DFT results

At the GFN1-xTB (tight binding) level, Co2NiSi6 [P-3m1] (-3.6% biaxial strain in the (0001) plane, other dimensions held) shows a frequency of the lowest Γ-point optical mode (negative values denote imaginary frequencies) of 73.36 1/cm. According to r2SCAN meta-GGA, dyscrasite (Ag3Sb) [Pmm2, No. 25] has a cell volume per atom of 19.7 Å³ per atom. In the lab, Ag3Sb (Pmm2) shows a volume of 18.93 Å³/atom (diffraction). At the DFT (PBE) level, TiS [P-6m2] (remark: doubtful: it includes the strain energy of another functional's geometry) shows a relative energy vs. the R-3m polymorph of -138.2 meV/atom. At the DFT (PBE) level, Cu4Hf3Ge2 [P-62m, No. 189] (uniaxially strained by +3.6% along [11-20], zero transverse strain) shows a density of states within about 0.2 eV of the Fermi energy of 0.373 states/eV per atom. According to PBE+D3(BJ), cinnabar (mercury sulfide) has an elastic modulus C13 of 15.53 GPa, an elastic modulus C33 of 47.74 GPa, an elastic modulus C44 of 19.07 GPa and a νH of 0.238. Measurements on it find a C13 of 8.66 GPa (α (cinnabar), single crystal, constant electric field), a C33 of 50.92 GPa (cinnabar, single crystal) and a C44 of 21.4 GPa (cinnabar, single crystal). According to HSE06 hybrid DFT, Ta2Pb3O8 [C2, No. 5] has a theoretical band gap Eg of 4.06 eV. According to EAM (force field), Cu2Ag3Co [P4mm, No. 99] has an elastic modulus C44 of 60.68 GPa. According to WC, VCo2Si [Fm-3m, No. 225] has a magnetic moment per atom of 0.67 μB/atom. According to DFT (PBEsol), Cs2Sn2Cl5Br [Cmmm] has a direction-averaged hole mass mh (harmonic mean) of 0.055 m0. At the PBE+U level, V3PbO7 [P2_1/m, No. 11] shows a magnetic moment per atom of 0.27 μB/atom. At the DFT (PBE) level, HfCrCN [P4/mmm, No. 123] (fixed TiHfCN cell) shows a density of states within about 0.2 eV of the Fermi energy of 0.389 states/eV per atom, an avg. Fermi velocity vF of 4.286 10⁵ m/s, a spin polarization ratio near the Fermi energy of 45.68 % and a maximum spin magnetic moment on a single atom of 2.445 μ_B. At the rev-vdW-DF2 level, Ga2ScBN4 [P-6m2] shows a cell volume per atom of 15.1 Å³ per atom.